Simulation summary

Calculations on dwornikite (NiSO$_4$·H$_2$O) with revTPSS yield a compression modulus of 62 GPa. As measured, it has a bulk modulus of 60 GPa (monoclinic kieserite type (alpha), high-pressure crystallography). With r2SCAN meta-GGA, we obtain for TlHgCl3 (Pnma) a mean atomic volume of 28.6 Å³ per atom. Calculations on tetragonal scheelite BiO$_4$V (I4$_1$/a) with r2SCAN+D3 yield a mean atomic volume of 12.6 Å³ per atom. In experiments on BiO4V (Pbcn), the volume is 13.44 Å³/atom (diffraction). With optB88-vdW, we obtain for cristobalite-type BO$_4$P a mean atomic volume of 10.5 Å³ per atom. Experimentally, it has a volume of 10.38 Å³/atom (diffraction).